First-principles data

trigonal Pb2CdI6 in P-31m by GW (G₀W₀@r²SCAN) → theoretical smallest direct gap 3.779 eV
trigonal TaCo2P2 in P-3m1 by DFT (r2SCAN) → DOS within ~0.2 eV of EF 0.506 states/eV per atom
tetragonal LiHf2Ti in P4/mmm by MACE-MPA-0 (machine-learned potential) → G_Hill 29.35 GPa, Hill-averaged Young's modulus 76.31 GPa, C11 150.4 GPa, C12 14.72 GPa, C13 46.16 GPa, C33 73.92 GPa
trigonal TiSnSeTe3 in P3m1 by r²SCAN+rVV10 (remark: without LO-TO splitting) → highest Γ-point phonon frequency 261 1/cm
orthorhombic Hf2N2Te in Immm by MACE-MPA-0 (machine-learned potential) → V/N 19 Å^3/atom
tetragonal Cs2YbCl4 in I4/mmm, +1.5% (001) biaxial strain, out-of-plane dimension fixed by hybrid DFT (HSE06) → theoretical smallest direct gap 2.752 eV, strain-induced change in total energy 2.256 meV atom⁻¹, avg. in-plane stress (+ = tension) 0.623 GPa
B1 indium arsenide, uniaxial strain ∥ [110]: -1.5% by DFT-PBEsol (remark: without LO-TO splitting) → highest Γ-point phonon frequency 128 1/cm; vs experiment: unstrained InAs (F-43m): highest zone-centre phonon 214.8 cm⁻¹
tetragonal MgScTi in I4mm by DFT (r2SCAN) → min. optical phonon freq. at Γ (imag. as negative) 197.9 1/cm, phonon resistivity ρph perpendicular to c at T = 300 K 22.19 μΩ-cm, phonon-limited resistivity along the c axis at 300 K 61.70 μΩ-cm, EPC constant λ 0.209, electronic mean free path ℓ at 300 K 10.35 nm